DFT results

## Ca-Sn compound Ca3Sn [Pm-3m, no. 221]
HSE06 hybrid DFT results
softest optical mode frequency at q = 0 (negative if unstable): 94.79 cm-1

## Ta-Ti-Fe compound TaTiFe4 [F-43m, no. 216]
DFT (PBEsol) results
bulk modulus B0: 137 GPa

## niobium tungsten boride NbWB2 [Amm2, no. 38]
HSE06 hybrid DFT results
calculated band-gap energy: 0.00 eV

## trigonal Se [P3121]
PBEsol on HSE06 bands+SOC results
remark: doubtful
spherically averaged electron mobility μn (300 K): 292.8 cm²/(V s)
basal-plane electron mobility at 300 K: 191.4 cm²/(V s)
electron mobility parallel to c at 300 K: 495.4 cm²/(V s)
directionally averaged hole mobility at 300 K: 48.38 cm²/(V s)
μh in the basal plane at 300 K: 28.80 cm²/(V s)
hole mobility along the c axis at 300 K: 87.54 cm²/(V s)
experiment: electron mobility 2 cm²/(V s) (293 K), hole mobility 5 cm²/(V s) (metallic), hole mobility 5 cm²/(V s) (gray, 298 K), hole mobility 28 cm²/(V s) (single crystal, along c, 300 K, magnetoconductivity up to 30 kG)

## ordered PbSnSeS0.5Te0.5 [Cm, no. 8], +3% biaxial strain in the (001) plane, other dimensions held
HSE06 hybrid DFT results
remark: doubtful: the cells may differ in a second way, such as a distortion that only some of them made, so their differences needn't come from the stated change; without LO-TO splitting
highest phonon wavenumber at q = 0 (without LO–TO splitting): 171 cm-1

## Cs4TlI3Cl2 [P1, no. 1]
PET-OMat-S (machine-learned potential) results
atomic volume: 52.2 Å³ per atom

## Ru-Rh compound Ru2Rh [P6_3/mmc, no. 194]
OFR2 results
atomic volume: 13.5 Å³ per atom

## LiYF4 (YLF) [P4/mmm, no. 123]
evGW0@PBEsol results
calculated band-gap energy: 11.42 eV
experiment: LiYF4 (scheelite, I41/a): band gap 10.3 eV (single crystal)

## potassium lithium phosphide KLi2P [R-3m, no. 166]
DFT (PBEsol) results
remark: doubtful
mean clamped-ion dielectric constant: 5.935
κl,avg (300 K): 2.802 W/(m K)
basal-plane (⊥ c) lattice thermal conductivity at T = 300 K: 3.611 W/(m K)
lattice thermal conductivity κL along c at 300 K: 1.184 W/(m K)
κl,avg (300 K, no isotope scattering): 2.847 W/(m K)
long-wavelength refractive index n∞ averaged over polarisation directions: 2.436

## indium zirconium nitride In2ZrN2 [R-3m, no. 166]
rVV10 results
calculated band-gap energy: 0.38 eV

## SrCdOSe [P6_3mc, no. 186], on the lattice of BaCdOSe
DD-RSH-CAM results
calculated minimum direct band gap: 2.981 eV

## Ni-Au compound NiAu3 [P4/mmm, no. 123], -1.5% biaxial strain in the (001) plane
r2SCAN meta-GGA results
length of lattice vector a: 2.880 Å
unit-cell parameter c: 7.554 Å
ρ: 17.21 g cm⁻³
mean nearest-neighbour distance: 2.696 Å
smallest first-neighbour distance of gold: 2.634 Å
longest Au–neighbour distance in the first coordination sphere: 2.930 Å

## ordered YP0.25Sb0.75 [Cmmm, no. 65]
PET-OMAD-S (machine-learned potential) results
atomic volume: 26.8 Å³ per atom

## FeSe [P63/mmc]
optB86b-vdW results
calculated band-gap energy: 0.00 eV

## CrB-type ScSi [Cmcm], at 7.5 GPa
HSEsol results
remark: without LO-TO splitting
highest phonon wavenumber at q = 0 (without LO–TO splitting): 448 cm-1

## sodium yttrium bismuth oxide NaYBi2O6 [R3, no. 146]
AK13 results
mean clamped-ion dielectric constant: 5.701
long-wavelength refractive index n∞ averaged over polarisation directions: 2.388